DFT results

[BKS (force field)] monoclinic silica (SiO2) (space group C2, No. 5): volume = 17.6 A^3/atom [measured: SiO2 (P3221): volume 12.54 Å³/atom (diffraction)]
[GGA-PBE] YMn6Ga6 (space group Immm): volume = 14.8 A^3/atom
[PET-OMat-S (machine-learned potential)] rhombohedral ordered Si0.5Ge0.2Sn0.3 (space group R3m, No. 160), at 3 gigapascals: volume = 24.1 A^3/atom
[GGA-PBEsol] trigonal MgCd2Te3 (space group P3m1, No. 156), (0001) in-plane biaxial strain of +2%: volume = 34.7 A^3/atom
[MACE-MPA-0 (machine-learned potential)] rhombohedral LiCuCl2 (space group R-3m, No. 166), at 3 gigapascals: volume = 16.1 A^3/atom
[GGA-PBEsol] cubic ordered BaHf0.5Zr0.5O3 (space group Fm-3m, No. 225), (001) in-plane biaxial strain of -3%: volume = 13.9 A^3/atom
[r2SCAN+rVV10] rhombohedral BiSbSe3 (space group R3m, No. 160): volume = 28.1 A^3/atom
[GGA-PBEsol] orthorhombic MoSnS4 (space group Cmmm, No. 65): volume = 20.8 A^3/atom